Simulation summary

According to r²SCAN, In2Al3N5 (space group R-3m) (+2% uniaxial strain parallel to [11-20]) has a mean atomic volume of 10.1 Å³/atom.
At the r²SCAN level, Ge4AsP3 (space group I4mm) shows a mean atomic volume of 18.5 Å³/atom.
At the GGA-PBEsol level, tin dioxide (space group Pbca) shows a mean atomic volume of 11.0 Å³/atom. Measurements on SnO2 (P42/mnm) find a volume of 11.91 Å³/atom (diffraction).
At the r²SCAN level, Ti2Pt2NiCuAl2 (space group P-4m2) (-3% uniaxial strain parallel to [001]) shows a mean atomic volume of 14.1 Å³/atom.
At the r²SCAN level, K2SrPb2Se4 (space group C2/m) shows a mean atomic volume of 33.4 Å³/atom.
At the GFN1-xTB (tight binding) level, AgBr3 (space group R-3m) shows a mean atomic volume of 31.5 Å³/atom.
At the DFT-LDA level, PbBi2S4 (space group R-3m) shows a mean atomic volume of 24.7 Å³/atom. Experimentally, PbBi2S4 (Pnma) has a volume of 24.86 Å³/atom (diffraction).
According to r2SCAN+rVV10, TaNi3 (space group P63/mmc) has a mean atomic volume of 11.9 Å³/atom. In experiments on TaNi3 (Pmmn), the volume is 12.22 Å³/atom (diffraction).
At the GFN1-xTB (tight binding) level, lead telluride (space group P63/mmc) ((11-20)-plane biaxial strain: +2.4%) shows a mean atomic volume of 30.5 Å³/atom. Experiment gives unstrained PbTe (Fm-3m) a volume of 33.36 Å³/atom (120 K, diffraction).
At the r2SCAN+SOC level, ZrNbSi2 (space group P21/m) shows a mean atomic volume of 16.4 Å³/atom.
According to GGA-PBEsol, strontium metasilicate (space group Pm-3m) (+3% uniaxial strain parallel to [110]) has a mean atomic volume of 9.9 Å³/atom. In the lab, unstrained SrSiO3 (C2/c) shows a volume of 14.92 Å³/atom (293 K, diffraction).
According to HSE, VTaRh6 (space group P4/mmm) has a mean atomic volume of 13.7 Å³/atom.
At the SevenNet-l3i5 (machine-learned potential) level, KGaO2 (space group P63/mmc) shows a mean atomic volume of 12.7 Å³/atom. As measured, KGaO2 (Pbca) has a volume of 15.07 Å³/atom (diffraction).
At the DFT-LDA level, Zr2AgAl (space group Pmmm) shows a mean atomic volume of 18.3 Å³/atom.
At the rSCAN level, Ga3Al (space group Pm-3m) shows a mean atomic volume of 17.2 Å³/atom.
At the r2SCAN+SOC level, ZrTaNb2N4 (space group P4mm) shows a mean atomic volume of 11.0 Å³/atom.